Simulation summary

AuAlGa (space group F-43m, cubic) | PET-MAD-S 1.6 (machine-learned potential) | longitudinal sound velocity vl (polycrystalline): 3.914 km/s | aggregate shear-wave velocity VS: 1.770 km/s | elastic Debye temperature θD: 224.9 K
Mg2Si (space group Fm-3m) | WC | longitudinal sound velocity vl (polycrystalline): 7.894 km/s | aggregate shear-wave velocity VS: 4.946 km/s | elastic Debye temperature θD: 584.0 K; vs observed: Debye temperature 570 K (from elastic constants, resonant ultrasound)
Ga3Al5Sb7As (space group P1, triclinic) | PET-OMat-S+D3(BJ) (machine-learned potential) | longitudinal sound velocity vl (polycrystalline): 4.483 km/s | aggregate shear-wave velocity VS: 2.520 km/s | elastic Debye temperature θD: 274.2 K
Co (space group Fm-3m) | MEAM (force field) | longitudinal sound velocity vl (polycrystalline): 5.946 km/s | aggregate shear-wave velocity VS: 3.162 km/s | elastic Debye temperature θD: 472.1 K; vs observed: Debye temperature 410 K (cubic); Co (P63/mmc): longitudinal speed of sound 5.73 km/s (polycrystal), transverse speed of sound 3.1 km/s (293 K)
carbon (space group Fd-3m, cubic) | DFT-LDA | longitudinal sound velocity vl (polycrystalline): 18.15 km/s | aggregate shear-wave velocity VS: 12.25 km/s | elastic Debye temperature θD: 2250 K; vs observed: longitudinal speed of sound 18000 m/s (diamond, average value), transverse speed of sound 12.31 km/s (cubic, 298 K, quasi-isotropic), Debye temperature 1860 K (diamond)
In2AlGa5As8 (space group Cm, monoclinic) | PET-OMat-S (machine-learned potential) | longitudinal sound velocity vl (polycrystalline): 4.513 km/s | aggregate shear-wave velocity VS: 2.559 km/s | elastic Debye temperature θD: 288.8 K
Sn2GeSi21 (space group Cmm2, orthorhombic) | PET-MAD-S 1.6 (machine-learned potential) | longitudinal sound velocity vl (polycrystalline): 6.810 km/s | aggregate shear-wave velocity VS: 3.780 km/s | elastic Debye temperature θD: 443.7 K
fcc aluminium | EAM (force field) | longitudinal sound velocity vl (polycrystalline): 6.358 km/s | aggregate shear-wave velocity VS: 3.084 km/s | elastic Debye temperature θD: 404.4 K; vs observed: longitudinal speed of sound 6.42 km/s (approximate), transverse speed of sound 3100 m/s, or 3.1 km/s (fcc, 293 K), Debye temperature 394 K (moderate-temperature value)
SnGe2Si9 (space group Cm, monoclinic) | PET-OMat-S (machine-learned potential) | longitudinal sound velocity vl (polycrystalline): 6.666 km/s | aggregate shear-wave velocity VS: 3.974 km/s | elastic Debye temperature θD: 467.4 K
FeCu3 (space group P4/mmm) | DFT (PBE) | longitudinal sound velocity vl (polycrystalline): 5.016 km/s | aggregate shear-wave velocity VS: 2.515 km/s | elastic Debye temperature θD: 367.3 K
Al3GaP4 (space group P-43m, cubic) | PET-MAD-S 1.6 (machine-learned potential) | longitudinal sound velocity vl (polycrystalline): 7.176 km/s | aggregate shear-wave velocity VS: 4.146 km/s | elastic Debye temperature θD: 501.0 K
caesium silver indium chloride double perovskite (space group Fm-3m, cubic) | DFT-LDA | longitudinal sound velocity vl (polycrystalline): 3.763 km/s | aggregate shear-wave velocity VS: 1.905 km/s | elastic Debye temperature θD: 211.9 K